Ga$_4$AlP$_5$ (space group No. 8) was studied in PBE, where its E$_f$ equals -0.5 eV/atom. CaGa2S4 (space group Cccm) was studied in PBEsol, where its E$_f$ equals -1.2 eV/atom. PbSrHfTiO$_6$ (space group No. 25) was studied in SevenNet-l3i5 (machine-learned potential), where its E$_f$ equals -2.8 eV/atom. Within PET-OMat-S (machine-learned potential), B2 RuZr is found to have an E$_f$ of -0.7 eV/atom. In the lab, it shows a formation enthalpy of -137 kJ/mol (calorimetry). Within PBEsol, In$_4$SiO$_8$ (space group No. 12) is found to have an E$_f$ of -1.8 eV/atom. Er$_2$Cr$_3$Ge (space group No. 40) was studied in PBE, where its E$_f$ equals 0.0 eV/atom. Within WC, Bi2RuScO6 (space group R3) (remark: doubtful: it includes the strain energy of another functional's geometry) is found to have an E$_f$ of -1.7 eV/atom. CsRbH$_2$ (space group No. 166) was studied in LDA (remark: doubtful: it includes the strain energy of another functional's geometry), where its E$_f$ equals -0.3 eV/atom. K$_6$CdTe$_4$ (space group No. 186) was studied in PW91 (remark: doubtful: it includes the strain energy of another functional's geometry), where its E$_f$ equals -1.0 eV/atom. AuGeN (space group P63mc) was studied in PBE, where its E$_f$ equals 0.4 eV/atom. Within rev-vdW-DF2, Hf$_2$SnSe$_6$ (space group No. 164) is found to have an E$_f$ of -1.0 eV/atom. Ca$_2$TiSnO$_6$ (space group No. 123) was studied in LDA, where its E$_f$ equals -2.9 eV/atom. Within PET-MAD-S 1.6 (machine-learned potential), IrInBi (space group No. 216) is found to have an E$_f$ of -0.1 eV/atom. Within PET-OMat-S (machine-learned potential), GeSi$_5$N$_8$ (space group No. 6) is found to have an E$_f$ of -1.0 eV/atom. Within LDA, GeIn$_2$STe$_3$ (space group No. 160) is found to have an E$_f$ of -0.3 eV/atom. InB$_5$N$_5$P (space group No. 156) was studied in PET-OMAD-S (machine-learned potential) (remark: doubtful: it includes the strain energy of another functional's geometry), where its E$_f$ equals -0.1 eV/atom. Zr$_3$NbC$_4$ (space group No. 221) was studied in LAK (remark: doubtful: it includes the strain energy of another functional's geometry), where its E$_f$ equals -0.9 eV/atom. Zn$_3$SSe$_2$ (space group No. 164) was studied in MACE-MPA-0 (machine-learned potential), where its E$_f$ equals -0.4 eV/atom. Li$_3$Ag$_3$NAs (space group No. 156) was studied in PBE, where its E$_f$ equals 0.1 eV/atom. cubic CsHgCl$_3$ was studied in PBE, where its E$_f$ equals -1.2 eV/atom. Within PBEsol, cubic KPbCl$_3$ is found to have an E$_f$ of -1.4 eV/atom. Within SCAN, MoSnSe$_4$ (space group No. 10) (remark: doubtful: it includes the strain energy of another functional's geometry) is found to have an E$_f$ of -0.3 eV/atom. Within PBE, Sr$_2$TiSnO$_6$ (space group No. 25) (remark: doubtful: it includes the strain energy of another functional's geometry) is found to have an E$_f$ of -2.6 eV/atom. Zn$_2$GaAl$_3$O$_8$ (space group No. 166) was studied in PBE (remark: doubtful: it includes the strain energy of another functional's geometry), where its E$_f$ equals -2.4 eV/atom. Au$_2$MnSn (space group No. 225) was studied in PBEsol, where its E$_f$ equals 0.0 eV/atom. Within LDA, V$_3$Mn$_3$Sn$_2$ (space group No. 6) (remark: doubtful: it includes the strain energy of another functional's geometry) is found to have an E$_f$ of 0.0 eV/atom. Within PBE, ScTiGa$_2$O$_6$ (space group No. 146) (remark: doubtful: it includes the strain energy of another functional's geometry) is found to have an E$_f$ of -2.4 eV/atom. wurtzite germanium carbide (space group No. 186) (initialized in the wurtzite phase) was studied in PET-MAD-S 1.6 (machine-learned potential), where its E$_f$ equals 0.4 eV/atom. Within MS2, In$_4$Au$_3$P$_7$ (space group No. 160) (remark: doubtful: it includes the strain energy of another functional's geometry) is found to have an E$_f$ of 0.1 eV/atom. In$_2$GeSiO$_7$ (space group No. 8) was studied in PBEsol, where its E$_f$ equals -2.0 eV/atom. Within PBE, Sn$_5$Bi$_3$ (space group No. 160) is found to have an E$_f$ of 0.1 eV/atom. CsZn4As3 (space group P4/mmm) was studied in r2SCAN, where its E$_f$ equals -0.4 eV/atom.